compound  symmetry  case  theory  remark  volume [Å³/atom]  lab value
LaIr2  Fd-3m  -  CHGNet 0.3.0 (machine-learned potential)  -  19  volume = 18.92 Å³/atom (diffraction)
MnAu4Mg3  I4/mmm  +1.5% biaxial strain in the (001) plane  r²SCAN  -  17  -
CrMnF6  R-3  -  r²SCAN  -  12  -
Cd2Al2Se3Te2  P-3m1  -  PET-OMAD-S+D3(BJ) (machine-learned potential)  -  26  -
Hf4BN3  Pm-3m  -  AM05  -  12  -
Ni3CuAl2  P3m1  -  r²SCAN  -  12  -
ScBiO4  Cmmm  -0.5% biaxial strain in the (010) plane  HSE  -  13  -
C3H7NO2  P-1  at 1 GPa  r2SCAN+D3(BJ)  -  8  C3H7NO2 (P-1) at ambient pressure: volume = 9.91 Å³/atom (diffraction)
MnRhNiIn  Pmmm  -  LDA  -  14  -
BaAu3Cu2  P6/mmm  -  MACE-MPA-0 (machine-learned potential)  -  21  -
CdZn3S4  P-4m2  -  r2SCAN-L  -  21  -
SrCaO2  P-3m1  P-3m1 order with 25% unlike pairs  rigid-ion Morse (force field)  -  15  -
TiMoAs2  Pmc21  -  GGA-PBEsol  -  16  -
Y2RePt3Si4  P-4m2  -  r2SCAN+SOC  -  17  -
Y2Co5P2  P4/mmm  -  LDA  -  13  -
V2Cu  Fmmm  +1.6% biaxial strain in the (001) plane  SG4  -  13  -
Y2Pd12BiSb  I4/mmm  -  r²SCAN  -  17  -
HfZrTi2Pd4Cu4Ga4  I-42m  at 5 GPa  PET-MAD-S 1.6 (machine-learned potential)  -  14  -
Heusler TiCo2Sn  Fm-3m  +1.5% biaxial strain in the (110) plane  GGA-PBEsol  -  14  unstrained TiCo2Sn (Fm-3m): volume = 13.91 Å³/atom (diffraction)
Ga2Al3NAs4  R3m  -  GGA-PBEsol  -  20  -
CaSn2Te3  P-3m1  -  r²SCAN  -  33  -
Hg2SeTe  I212121  -  r²SCAN  -  32  -
NaAgGaAlO4  I-4  I-4 order with 100% unlike pairs  GGA-PBEsol  -  13  -
Y2In3GaN6  P4mm  at 5 GPa  r²SCAN  -  13  -
In2Al3P2Sb3  R3m  -  r²SCAN  -  28  -
Pd5Co2SiGe3  P3m1  -  GGA-PBEsol  -  14  -
SnSSe  P63mc  -  rev-vdW-DF2  -  25  -
PdNi2Si2  I4/mmm  at 2 GPa  GGA-PBEsol  -  13  -
K2BiSbO4  C2  -  r²SCAN  -  19  -
Na2Ta2Se3S  P3m1  -2% biaxial strain in the (0001) plane  GGA-PBEsol  -  19  -
NdY2O4Cl  P4/mmm  -  r²SCAN  doubtful: the cell isn't fully relaxed  17  -
Ru4CuAl5  P4/mmm  -  r²SCAN  -  13  -